Task: estimate the LDA result for MoO3-II.
Answer: calculated smallest direct gap 2.762 eV
Experiment gives MoO3 (orthorhombic alpha-MoO3, Pnma) a smallest direct gap of 3.2 eV (nanostructure, diffuse reflectance spectroscopy).